Simulation summary

At the HSE06 level, Ta2NiAl3 in P6_3/mmc, #194 (pressurized to 20 GPa) shows a cell volume per atom of 13 Å³/atom. According to HISS, AgAuTe2 in C2/m, #12 (remark: doubtful: it relaxed to a cell whose proportions differ from the given one's by over 8%) has a cell volume per atom of 29 Å³/atom. According to rSCAN, Hf3VN in Pm-3m, #221 has a cell volume per atom of 17 Å³/atom. At the PBEsol level, PdPtAs4 in P2_1/c, #14 shows a cell volume per atom of 18 Å³/atom. At the TPSS level, Ge2Sn4Se5Te in P3m1, #156 (biaxially strained by -0.5% in the (11-20) plane) shows a cell volume per atom of 27 Å³/atom. According to r²SCAN, RbKPdCl4 in Pmmm, #47 has a cell volume per atom of 31 Å³/atom. At the r²SCAN level, Cd3Zn2S4Se in R3m, #160 (-0.5% uniaxial strain parallel to [11-20]) shows a cell volume per atom of 24 Å³/atom. At the AM05 level, La2CoNiO6 in R-3, #148 (remark: doubtful) shows a cell volume per atom of 11 Å³/atom. At the optB88-vdW level, copper cyanide in P6mm, #183 (remark: doubtful: it relaxed to a cell whose proportions differ from the given one's by over 8%) shows a cell volume per atom of 16 Å³/atom. According to PBEsol, Mg2Sr in Fd-3m has a cell volume per atom of 30 Å³/atom. As measured, Mg2Sr (P63/mmc) has a volume of 31.40 Å³/atom (diffraction). According to PET-OMat-S (machine-learned potential), Cd5STe4 in I-4, #82 has a cell volume per atom of 34 Å³/atom. According to HISS, SrPtAl2 in R-3m, #166 has a cell volume per atom of 23 Å³/atom. At the GFN1-xTB (tight binding) level, SnGeSi6 in Pm, #6 shows a cell volume per atom of 23 Å³/atom. According to PET-OMat-S (machine-learned potential), GeSi7 in P-4m2, #115 (biaxially strained by +4.5% in the (001) plane) has a cell volume per atom of 22 Å³/atom. At the EAM (force field) level, L21 TaNi2Al shows a cell volume per atom of 14 Å³/atom. At the SOGGA level, Sn5Si3 in P-43m, #215 shows a cell volume per atom of 28 Å³/atom.